DFT results

LDA gives CdSn5O6 (space group Pmm2) a volume of 17 Å³/atom.
PBEsol predicts that Zn2HfSnO6 (space group R3) has a volume of 11 Å³/atom.
LDA gives Pb4SnSe5 (space group I4/mmm) (biaxial ε∥ = +0.8%, (001) plane) a volume of 28 Å³/atom.
GFN1-xTB (tight binding) predicts that ordered Zr0.2Ti0.8N (space group I4/m) (+2.4% uniaxial deformation along [100]) has a volume of 9 Å³/atom.
PBEsol predicts that Ba2TiSnO6 (space group P4/mmm) (biaxial ε∥ = -1.5%, (001) plane) has a volume of 13 Å³/atom.
Stillinger-Weber (force field) gives ordered ZnS0.6Se0.2Te0.2 (space group R3m) a volume of 22 Å³/atom.
PBEsol gives Fe3Ni2 (space group C2/m) (-2.25% uniaxial deformation along [001]) a volume of 11 Å³/atom.
LDA gives Nb3AsP2 (space group Fdd2) a volume of 16 Å³/atom.
PBE+D3(BJ) predicts that TaTiSe4 (space group P-6m2) has a volume of 21 Å³/atom.
In experiments on Al (Fm-3m), the volume is 16.60 Å³/atom (diffraction). PET-OMAD-S (machine-learned potential) gives hcp Al (space group P63/mmc) a volume of 16 Å³/atom.
PET-OMat-S (machine-learned potential) predicts that VTaNbC3 (space group P3m1) has a volume of 11 Å³/atom.
PBE predicts that Cs2Ba2Cl3I3 (space group Pmmm) has a volume of 53 Å³/atom.
Experimentally, GeO2 (P42/mnm) has a volume of 9.20 Å³/atom (diffraction). rigid-ion Morse (force field) gives β-quartz GeO2 a volume of 17 Å³/atom.
AM05 gives Ag3Cu3Sn2 (space group Pmm2) (external pressure of 10 GPa) a volume of 15 Å³/atom.
In the lab, Fe (Im-3m) shows a volume of 11.78 Å³/atom (diffraction). PBEsol gives bcc Fe (space group Im-3m) a volume of 11 Å³/atom.
When CuInSe2 (I-42d) is measured, the volume is 24.24 Å³/atom (diffraction). PBE gives chalcopyrite CuInSe2 a volume of 25 Å³/atom.